Formula; Symmetry; System; Method; Result; experiment
CuInAg; I4mm; -; GGA-PBE; near-Fermi-level density of states (DOS, window half-width ≈ 0.2 eV) 0.262 states/eV per atom; -
VWC2; Pmm2; biaxially strained by +3% in the (001) plane, cell otherwise fixed; GGA-PBEsol; "near-Fermi-level density of states (DOS, window half-width ≈ 0.2 eV) 0.776 states/eV per atom; average vF 2.899 10⁵ m/s; strain-induced change in total energy 43.31 meV/atom; mean in-plane stress σ∥ (positive = tensile) 23.07 GPa"; -
ordered Sn0.1Si0.4Ge0.5; R3m; (0001)-plane biaxial strain: +2%; GGA-PBEsol; "near-Fermi-level density of states (DOS, window half-width ≈ 0.2 eV) 0.049 states/eV per atom; strain-induced change in total energy 8.127 meV/atom; mean in-plane stress σ∥ (positive = tensile) 2.985 GPa"; -
Nb3Zr; Cmmm; (001)-plane biaxial strain: +1.2%; GGA-PBE; "near-Fermi-level density of states (DOS, window half-width ≈ 0.2 eV) 1.586 states/eV per atom; average vF 3.553 10⁵ m/s"; -
RuCo2Si6; P-3m1; -; LDA; near-Fermi-level density of states (DOS, window half-width ≈ 0.2 eV) 0.344 states/eV per atom; -
Zr2MoRu3Si3; Amm2; +1% uniaxial strain along [100]; GGA-PBEsol; "near-Fermi-level density of states (DOS, window half-width ≈ 0.2 eV) 0.575 states/eV per atom; strain-induced change in total energy 0.675 meV/atom; uniaxial tensile stress (negative in compression) 1.363 GPa"; -
In; Fm-3m; -; r²SCAN; "near-Fermi-level density of states (DOS, window half-width ≈ 0.2 eV) 0.434 states/eV per atom; average vF 15.21 10⁵ m/s"; -
WVS2Se2; P3m1; -; LDA; "near-Fermi-level density of states (DOS, window half-width ≈ 0.2 eV) 0.532 states/eV per atom; spin polarization P close to the Fermi level -4.34 %; largest atomic spin magnetic moment 0.116 Bohr magnetons"; -
Hf3Te4; R-3m; (0001)-plane biaxial strain: +0.75%; rev-vdW-DF2; near-Fermi-level density of states (DOS, window half-width ≈ 0.2 eV) 0.764 states/eV per atom; -
SnWTe4; P-6m2; -; AM05; near-Fermi-level density of states (DOS, window half-width ≈ 0.2 eV) 0.386 states/eV per atom; -
Ni3FeMn2; Pmmm; -; vdW-DF-cx; "near-Fermi-level density of states (DOS, window half-width ≈ 0.2 eV) 1.246 states/eV per atom; spin polarization P close to the Fermi level 30.28 %; largest atomic spin magnetic moment 2.370 Bohr magnetons"; -
ordered Hf0.5Zr0.5Cl3; P312; pressure: 3 GPa; LDA; near-Fermi-level density of states (DOS, window half-width ≈ 0.2 eV) 0.720 states/eV per atom; -
Ta2Hf3; P3m1; -; LDA; near-Fermi-level density of states (DOS, window half-width ≈ 0.2 eV) 1.361 states/eV per atom; -
SnKS2; R-3m; -; GGA-PBE; "near-Fermi-level density of states (DOS, window half-width ≈ 0.2 eV) 0.765 states/eV per atom; average vF 2.450 10⁵ m/s"; -
NiCoB2; Pmn21; -; GGA-PBEsol; near-Fermi-level density of states (DOS, window half-width ≈ 0.2 eV) 0.456 states/eV per atom; -
B19 PtMo; -; -; GGA-PBEsol; "near-Fermi-level density of states (DOS, window half-width ≈ 0.2 eV) 0.717 states/eV per atom; average vF 3.783 10⁵ m/s; directionally averaged bare plasma frequency 5.113 eV; product of resistivity and electron mean free path, averaged over directions 9.078 10⁻¹⁶ Ω m²"; -
Ge; R-3; pressure: 8 GPa; rSCAN; "near-Fermi-level density of states (DOS, window half-width ≈ 0.2 eV) 0.066 states/eV per atom; enthalpy relative to the diamond phase 81.42 meV/atom"; -
Fe3RuN; C2; -; GGA-PBEsol; "near-Fermi-level density of states (DOS, window half-width ≈ 0.2 eV) 0.911 states/eV per atom; spin polarization P close to the Fermi level -29.38 %; largest atomic spin magnetic moment 2.460 Bohr magnetons"; -
HfAlCrN3; I4mm; -; WC; "near-Fermi-level density of states (DOS, window half-width ≈ 0.2 eV) 0.171 states/eV per atom; spin polarization P close to the Fermi level -42.00 %; largest atomic spin magnetic moment 2.223 Bohr magnetons"; -
HfMoS4; Pm; -; PBE+D3(BJ); near-Fermi-level density of states (DOS, window half-width ≈ 0.2 eV) 0.544 states/eV per atom; -
Bi2MnCa; P4/nmm; (110)-plane biaxial strain: -2%; GGA-PBEsol; "near-Fermi-level density of states (DOS, window half-width ≈ 0.2 eV) 0.380 states/eV per atom; largest atomic spin magnetic moment 3.576 Bohr magnetons; strain-induced change in total energy 7.278 meV/atom; mean in-plane stress σ∥ (positive = tensile) -2.082 GPa"; Bi2MnCa (P4/nmm): ordered moment = 3.73 μB (for Mn, at 10 K, by neutron diffraction, on a powder)
Mo2Nb; P-3m1; -; LDA; near-Fermi-level density of states (DOS, window half-width ≈ 0.2 eV) 0.558 states/eV per atom; -
Ag3Ta; Pm-3m; -; LDA; "near-Fermi-level density of states (DOS, window half-width ≈ 0.2 eV) 1.762 states/eV per atom; average vF 2.219 10⁵ m/s"; -
B2 MgLa; Pm-3m; -1% biaxial strain in the (001) plane; r2SCAN+D3(BJ)-ATM; "near-Fermi-level density of states (DOS, window half-width ≈ 0.2 eV) 0.989 states/eV per atom; average vF 3.718 10⁵ m/s; strain-induced change in total energy 0.849 meV/atom; mean in-plane stress σ∥ (positive = tensile) -0.452 GPa"; -